CSiO4 [F-43m] / r2SCAN / volume 13 Å³ per atom
Ga2O3 [R-3] / AM05 / volume 10 Å³ per atom [experimental value: Ga2O3 (C2/m): volume = 10.44 Å³/atom (273 K, diffraction)]
PtCu [P3m1], (0001) plane strained biaxially by +1.5% / LDA / volume 13 Å³ per atom
ordered Si0.5Ge0.5 [Pmma], (100) plane strained biaxially by +1.2% / PBE / volume 23 Å³ per atom
TiGeO4 [Cmmm], +2% biaxial strain in the (100) plane / rigid-ion Morse (force field) / volume 10 Å³ per atom
NbWAl10 [P312], (0001) plane strained biaxially by +2% / PBE / volume 16 Å³ per atom
ordered Cd0.5Zn0.5S [P3m1], (10-10) plane strained biaxially by +1% / MACE-MPA-0 (machine-learned potential) / volume 23 Å³ per atom
ordered Ba0.5Sr0.5F2 [P4/mmm] / LDA / volume 17 Å³ per atom